Simulation summary

## As2B3In2N3 (R3m, no. 160), at p = 3 GPa
rVV10 results
calculated VBM–CBM gap: 0.00 eV

## O6Ti3V (Pm, no. 6)
PBE results
calculated VBM–CBM gap: 0.00 eV

## Be12Fe (I4/mmm, no. 139)
LAK results
calculated VBM–CBM gap: 0.00 eV

## Ba2FeMnO6 (P4/mmm, no. 123), (001)-plane biaxial strain: +1%
PBEsol results
calculated VBM–CBM gap: 0.00 eV

## hexagonal Br3CdCs
HSE06@PBE results
calculated VBM–CBM gap: 4.06 eV
measured: optical gap 4.1 eV (experimental value quoted from earlier work)

## AgBr (Fm-3m), on the lattice of AgCl
GFN1-xTB (tight binding) results
calculated VBM–CBM gap: 1.64 eV
measured: unstrained AgBr (Fm-3m): band gap 2.68 eV (0 K, indirect)

## NaBiZr2O6 (R3), at 4 GPa
HSEsol results
calculated VBM–CBM gap: 4.08 eV

## Cu2Ta (Fd-3m, no. 227)
WC results
calculated VBM–CBM gap: 0.00 eV